InAlAsN (Pmm2); PBE+D3; avg. Fermi velocity vF 7.402 10⁵ m/s
hexagonal HfN (#194); DFT (PBEsol) (remark: doubtful); avg. Fermi velocity vF 4.986 10⁵ m/s
cubic EuMg (#221); DFT (PBE); avg. Fermi velocity vF 2.315 10⁵ m/s; maximum atom-resolved spin moment 6.607 μB
fcc In; DFT-LDA (remark: doubtful); avg. Fermi velocity vF 14.59 10⁵ m/s
As (Pm-3m); SCAN; avg. Fermi velocity vF 16.87 10⁵ m/s
delafossite CoO2Pt, biaxial ε∥ = -2.25%, (0001) plane; optB88-vdW; avg. Fermi velocity vF 5.553 10⁵ m/s
hexagonal MnTe (#194), +6.75% shear deformation between [11-20] and [0001]; DFT (PBE); avg. Fermi velocity vF 3.445 10⁵ m/s; maximum atom-resolved spin moment 4.210 μB; vs observed: MnTe (P63/mmc): ordered moment = 4.62 μB (for Mn, at 2 K, by neutron diffraction, on a single crystal)
cubic MgPd (#221), lattice fixed to that of MgAg; r2SCAN+rVV10 (remark: doubtful); avg. Fermi velocity vF 6.599 10⁵ m/s
orthorhombic AgNb (#65), lattice fixed to that of MoAg; DFT (PBE) (remark: doubtful); avg. Fermi velocity vF 5.831 10⁵ m/s
B2 CoTi (Pm-3m); RPBE; avg. Fermi velocity vF 3.536 10⁵ m/s; G_VRH 68.34 GPa; Hill-averaged Young's modulus 178.4 GPa; elastic tensor component C11 246.5 GPa; elastic tensor component C12 105.8 GPa; elastic tensor component C44 67.03 GPa; vs observed: shear modulus = 54 GPa, Young's modulus = 143 GPa, C11 = 203 GPa (rectangular parallelepiped resonance), C12 = 129 GPa (rectangular parallelepiped resonance), C44 = 68 GPa (rectangular parallelepiped resonance)
hexagonal SbTe (#194); AM05; avg. Fermi velocity vF 5.116 10⁵ m/s
PdIn3 (Immm); DFT-LDA (remark: doubtful); avg. Fermi velocity vF 9.712 10⁵ m/s
trigonal CoCuMo2 (#156); r2SCAN meta-GGA; avg. Fermi velocity vF 4.442 10⁵ m/s; spin polarization near the Fermi level 2.47 %; maximum atom-resolved spin moment 1.611 μB
hexagonal ordered Hf0.5Zr0.5N (#187); DFT (PBEsol) (remark: doubtful); avg. Fermi velocity vF 4.781 10⁵ m/s
orthorhombic AsBrCaTi (#25), lattice fixed to that of CaTiAsI; revPBE; avg. Fermi velocity vF 2.047 10⁵ m/s; maximum atom-resolved spin moment 1.750 μB
trigonal AgAl (#164); DFT (PBEsol) (remark: doubtful); avg. Fermi velocity vF 6.983 10⁵ m/s
orthorhombic Al3Mg (#65); DFT (PBEsol) (remark: doubtful); avg. Fermi velocity vF 9.984 10⁵ m/s
NaCl-type AsSn, +2.4% shear deformation between [110] and [001]; LDA (VWN); avg. Fermi velocity vF 14.30 10⁵ m/s
L12 TiPd3 (Pm-3m), on the lattice of FePd3; DFT (PBE); avg. Fermi velocity vF 2.527 10⁵ m/s; orientationally averaged unscreened plasma frequency 2.603 eV; direction-averaged ρλ 31.72 10⁻¹⁶ Ω m²
B1 CdSe; WC; avg. Fermi velocity vF 4.229 10⁵ m/s; G_VRH 32.11 GPa; Hill-averaged Young's modulus 84.84 GPa; elastic tensor component C11 150.0 GPa; elastic tensor component C12 43.43 GPa; elastic tensor component C44 22.59 GPa; vs observed: CdSe (P63mc): shear modulus = 15.3 GPa, Young's modulus = 42 GPa
Ti2SiGe (C2/m), +2% biaxial strain in the (001) plane, other dimensions held; DFT (PBE) (remark: doubtful); avg. Fermi velocity vF 3.592 10⁵ m/s
L10 MnPd (P4/mmm); DFT (PBEsol) (remark: not the ground state); avg. Fermi velocity vF 5.863 10⁵ m/s; spin polarization near the Fermi level -36.96 %; maximum atom-resolved spin moment 3.832 μB; vs observed: MnPd (CuAuI type, P4/mmm): ordered moment = 4.4 μB (for Mn, 298 K, neutron diffraction)
tetragonal FeNiPt (#107); DFT (PBEsol); avg. Fermi velocity vF 2.893 10⁵ m/s; maximum atom-resolved spin moment 2.970 μB
WC-type VN (P-6m2); PW91; avg. Fermi velocity vF 2.510 10⁵ m/s